First-principles data

DFT-PBE gives the (111) surface of L12 Co3Al (film thickness 8.1 Å) a near-Fermi-level density of states (DOS, window half-width ≈ 0.2 eV) of 1.332 states/eV per atom, a spin polarisation in the vicinity of the Fermi level of -73.07 % and a maximum local spin moment of 1.544 Bohr magnetons.
HSEsol gives Se5S4 (space group P1, triclinic) (remark: doubtful: it includes the strain energy of another functional's geometry) a ΔE_mix vs. P3121 Se and P3121 S of 43.30 meV atom⁻¹.
DFT-r2SCAN predicts that N substituting for O in NiCO3 (space group R-3c) (16.7% N) (remark: not the ground state; doubtful: the moment doesn't fit the electron count, so bands are partly filled on this k-mesh) has a cell spin magnetic moment of 4.179 Bohr magnetons and a maximum local spin moment of 1.589 Bohr magnetons.
PBE+D4 gives the (100) surface of InGa2P2As (space group Imm2) (8.1 Å film) a calculated energy band gap of 1.27 eV.
DFT-r2SCAN gives N substituting for O (6-fold site) in SrRuO3 (space group I4/mcm) (4.17% N) a cell parameter a of 5.555 Å, a cell parameter along the c axis of 7.901 Å, a mean distance between the dopant and its 2 nearest neighbours of 1.782 Å and a ΔV_atom/V_atom of 0.019 %.
PBEsol+D3(BJ) gives a freestanding sheet of beryllium chloride (space group P-3m1, trigonal) (3 layers thick) an electron affinity (EA) of 1.75 eV.
DFT-PBE gives the (110) surface of ordered Ta0.5Nb0.5Ru (space group P4/mmm, tetragonal) (film thickness 4.3 Å) an E_surf of 2.32 J/m².
DFT-r2SCAN gives a freestanding sheet of tantalum diselenide (space group P6_3/mmc, hexagonal) (5 layers thick) a work function of 5.55 eV. Experiment gives TaSe2 (P63/mmc) a work function of 5.5 eV (film, 4 layers, in-situ ultraviolet photoemission).